Task: estimate the r2SCAN result for PbSi4C3Ge2 in P3m1.
Answer: formation energy 0.08 eV per atom

Q: What does Stillinger-Weber (force field) give for a sheet of Mo3S4Se2 (+1% biaxial strain in its plane) (remark: without LO-TO splitting)?
A: The highest zone-center phonon frequency is 496 cm⁻¹.

Task: estimate the HSE06@PBE result for Au4O3S3 in C2.
Answer: calculated band gap 1.16 eV

Q: What does PBE+D3(BJ) give for Sn4S7Se in Pm (+1.5% uniaxial deformation along [100])?
A: The mean electron effective mass is 0.37 electron masses.

Task: estimate the GLLB-SC result for MoTeBr in F-43m.
Answer: hole mass (harmonic mean over directions) 3.431 m_e

Task: estimate the r2SCAN result for HfMo2N3 in P6_3/mmc.
Answer: volume 10.6 Å³ per atom

Q: What does PBE give for Li4NH in I41/a (+2% biaxial strain in the (100) plane, other dimensions held)?
A: The hole mass (harmonic mean over directions) is 2.545 m_e.

Q: What does PW91 give for Sr2SnTiO6 in P4/mmm?
A: The volume is 13.2 Å³ per atom.

Q: What does GW (G₀W₀@LDA) give for cubic perovskite STO (+1% (001) biaxial strain)?
A: The calculated smallest direct gap is 3.694 eV.
In the lab, unstrained SrTiO3 (cubic perovskite, Pm-3m) shows a smallest direct gap of 3.75 eV.

Task: estimate the PBEsol result for Sn4S7Te in R3m (+1% (0001) biaxial strain).
Answer: calculated band gap 0.25 eV

Q: What does PBEsol give for Ti2AlN in P63/mmc (+1% biaxial strain in the (10-10) plane, other dimensions held)?
A: The density of states within about 0.2 eV of the Fermi level is 0.473 states/eV per atom, the energy relative to the unstrained cell is 3.244 meV/atom and the mean in-plane stress, positive in tension is 3.900 GPa.

Q: What does PBE give for B20 cobalt monosilicide (+0.5% (001) biaxial strain) (remark: without LO-TO splitting)?
A: The highest zone-center phonon frequency is 421 cm⁻¹.
Experiment gives unstrained CoSi (P213) a highest zone-centre phonon of 420 cm⁻¹ (single crystal, infrared reflectivity).